crystal  space group  system  theory  volume per atom [Å3/atom]  observed
As5Ga5In2Sb2  R3m  under 4 GPa  DFT-PBEsol  24.4  -
BaCu2Ga2Y  P-3m1  +1.2% uniaxial strain parallel to [1-100]  DFT-PBEsol  22.1  -
La2Cu2AlInGa4  Pmm2  -  MACE-MPA-0 (machine-learned potential)  20.3  -
germanium diarsenide  Pbam  -  rev-vdW-DF2  23.9  -
Br3CdNa  R-3  -  DFT (LDA)  27.0  -
Cd2HgS4Zn  Pm  -  DFT (LDA)  22.9  -
ordered Nb0.5Ta1.5C  C2/m  -  MACE-MPA-0 (machine-learned potential)  13.9  -
SrPdNiZn5  Imm2  -  DFT-r2SCAN  17.7  -
In2PbPd8Sb4Sn  Cmmm  -  SevenNet-l3i5 (machine-learned potential)  21.1  -
half-Heusler GeIrNb  -  -  DFT-r2SCAN  17.9  GeIrNb (Pnma): volume 15.52 Å³/atom (diffraction)
Cd2HgMg2Te5  Cm  -2% (001) biaxial strain  DFT-r2SCAN  34.1  -
Ag3In2  P-3m1  -  DFT-r2SCAN  21.1  -
Hf4Ir4Mo3WZr4  P-43m  -  DFT-PBEsol  17.3  -
CS14  R-3m  under 6 GPa  r²SCAN+D3(BJ)  20.0  CS14 (R-3m) at ambient pressure: volume 25.30 Å³/atom (diffraction)
Ge5O12Si  Cm  under 6 GPa  PET-MAD-S 1.6 (machine-learned potential)  12.6  -
AgGaS3Zn  Cm  -2% (001) biaxial strain  DFT-r2SCAN  20.4  -